How well do first-principles methods describe C4H10TeS2Br4 (P1)?

Volume
- experiment: 15.81 Å³/atom (120 K, diffraction)
- calculated, r²SCAN+D4: 16.08 Å³/atom
- calculated, r²SCAN+rVV10: 15.69 Å³/atom